Computed values

compound	symmetry	system	measured	theory	remark	computed energy band gap [eV]
Au2CdInSn	P-6m2	-	-	SCAN	-	0.00
Cs4P2S5	Cm, monoclinic	-	-	HSE06	-	2.99
barium yttrium niobate (Ba2YNbO6)	Fm-3m, cubic	-	band gap 3.8 eV (powder, diffuse reflectance)	HSE06	-	4.46
LaPb2TaO6	C2/m, monoclinic	-	-	PBEsol	-	1.81
Zr3N4	I-43d	-	Zr3N4 (cubic Th3P4 type, I-43d): band gap 1.6 eV (direct; spectroscopy combined with theory, soft X-ray spectroscopy)	PBE0@PBE	-	3.42
ordered Mg0.5Zn0.5O	P3m1, trigonal	+1.6% biaxial strain in the (0001) plane	Mg0.5Zn0.5O (alloy, P63mc): band gap 4.5 eV (film)	HSE06@PBE	-	3.29
ordered Al0.5Ga1.5O3	Cm, monoclinic	-	Al0.5Ga1.5O3 (alloy, monoclinic beta, C2/m): band gap 5.15 eV (film, XPS energy loss onset)	HSE06@PBE	-	4.54
Ni6As2P	P-6, hexagonal	+2.25% biaxial strain in the (0001) plane	-	PBE	-	0.00
SrFe2HfO6	R32, rhombohedral	-	-	PBE	not the ground state	0.00
ordered LiTa0.5Nb0.5O3	R-3, rhombohedral	+4.5% biaxial strain in the (0001) plane, other dimensions held	-	PBE	-	2.58
Hf3VC2N2	R3m	-	-	LAK	-	0.00
rhombohedral CsGeCl3	R3m	+1.5% uniaxial strain along [1-100], other dimensions held	-	GW (G0W0 from LDA)	-	3.84